Q: What does DFT (PBEsol) give for TaNb3Se8 [P2/m] (+1.5% biaxial strain in the (100) plane)?
A: The D(E) averaged from about 0.4 eV below to about 0.4 eV above E_F is 0.644 states/eV per atom, the E_strained − E_unstrained is 4.106 meV/atom and the average in-plane stress (tensile positive) is 2.139 GPa.

Q: What does DFT (r2SCAN) give for vanadium pentoxide [I4/mmm] (at 5 GPa)?
A: The D(E) averaged from about 0.2 eV below to about 0.2 eV above E_F is 0.233 states/eV per atom.

Task: estimate the DFT (r2SCAN) result for InAlN2 [Pna21] (+2% uniaxial strain along [010]).
Answer: calculated band gap 1.99 eV
Experimentally, Al0.5In0.5N (alloy, wurtzite, P63mc) has an optical gap of 2.56 eV (film, sputtered on sapphire, degenerate n-type 10^20-10^21 cm-3, Burstein-Moss shifted).

Q: What does AM05 give for KCo2Zn9 [P6/mmm] (at 9 GPa)?
A: The cell volume per atom is 13.4 A^3/atom.

Q: What does DFT (PBEsol) give for ZnGeH6 [Imma] (remark: doubtful: it includes the strain energy of another functional's geometry)?
A: The ΔE_f is 0.23 eV atom⁻¹.

Q: What does PBE+U give for CsFeNiF5 [Imma]?
A: The cell volume per atom is 16.8 A^3/atom.

Task: estimate the rev-vdW-DF2 result for AgPb4O4Cl [P4/n] (-2.25% biaxial strain in the (001) plane, other dimensions held).
Answer: mean nearest-neighbor separation 2.287 angstrom, shortest Pb–X distance (X in the first shell) 2.231 angstrom and maximum first-shell bond length around lead 2.288 angstrom

Task: estimate the TASK result for Li2TiO3 [Immm] (+3.38% shear strain between [001] and [100]).
Answer: calculated band gap 2.96 eV

Task: estimate the DFT (PBEsol) result for Hf2ZrTiS8 [P-42m] (remark: doubtful).
Answer: electron band mass 0.57 m₀

Q: What does MACE-MPA-0 (machine-learned potential) give for B2 RuTa (remark: doubtful: the cell is unstable against strain in DFT)?
A: The elastic stiffness constant C11 is 131.6 GPa, the elastic stiffness constant C12 is 232.3 GPa and the elastic stiffness constant C44 is 42.65 GPa.

Q: What does MACE-MPA-0 (machine-learned potential) give for HfNiZn5 [P4/mmm]?
A: The B_0 is 97 GPa.

Q: What does PET-MAD-S 1.6 (machine-learned potential) give for wurtzite HgS [P63mc] (-3.6% uniaxial strain along [11-20], other dimensions held)?
A: The E_strained − E_unstrained is 7.909 meV/atom and the uniaxial stress (+ tensile, − compressive) is -2.661 GPa.

Q: What does DFT (PBE) give for Zn3In2 [R-3m]?
A: The ρ_0λ along c is 11.27 10⁻¹⁶ Ω m².

Q: What does DFT (PBEsol) give for Cd3Zn3S5Se [Cm] (+1% (001) biaxial strain)?
A: The calculated band gap is 1.21 eV.

Task: estimate the PET-MAD-S 1.6 (machine-learned potential) result for HfIrSi2 [Pmn2_1].
Answer: B_0 171 GPa

Q: What does PBE+D3(BJ) give for epsilon-indium monoselenide (-1.6% (0001) biaxial strain)?
A: The calculated min. direct gap is 0.572 eV.
Experimentally, unstrained InSe (P-6m2) has a band gap of 1.31 eV (4 K, near-band-edge photoluminescence peak).

Q: What does MACE-MPA-0 (machine-learned potential) give for AuB3O6 [C2]?
A: The lowest Γ-point phonon frequency excluding acoustic modes (imaginary reported as negative) is 104.4 cm^-1.

Task: estimate the DFT (PBEsol) result for lithium nitride [P6/mmm] (biaxially strained by +2% in the (0001) plane, cell otherwise fixed).
Answer: lowest Γ-point phonon frequency excluding acoustic modes (imaginary reported as negative) -38.11 cm^-1

Q: What does HSE06@PBE give for InGa2P3 [I-4m2] (+1.5% (110) biaxial strain)?
A: The calculated band gap is 1.86 eV.

Task: estimate the MACE-MPA-0 (machine-learned potential) result for LaYCu2Sb4 [P4mm].
Answer: ΔE_f -0.68 eV atom⁻¹

Q: What does DFT (PBEsol) give for Al5InN4As2 [Cm] (-1.2% uniaxial strain along [001])?
A: The unit cell dimension a is 12.85 angstrom, the b is 3.457 angstrom, the c is 8.109 angstrom, the volumetric mass density is 4.322 g/cm^3, the mean nearest-neighbor separation is 2.025 angstrom and the shortest In–X distance (X in the first shell) is 2.132 angstrom.

Task: estimate the DFT (PBEsol) result for Ag5In3Sb4 [Pmm2] (-0.8% (001) biaxial strain).
Answer: D(E) averaged from about 0.4 eV below to about 0.4 eV above E_F 0.380 states/eV per atom, E_strained − E_unstrained 0.862 meV/atom and average in-plane stress (tensile positive) -0.632 GPa

Task: estimate the GFN1-xTB (tight binding) result for β-silicon nitride [P6_3/m] (-0.75% (0001) biaxial strain).
Answer: cell volume per atom 11.2 A^3/atom
Measurements on unstrained Si3N4 (P63/m) find a volume of 10.40 Å³/atom (295 K, diffraction).

Task: estimate the vdW-DF result for Ag3In [P-3m1].
Answer: ΔE_f 0.06 eV atom⁻¹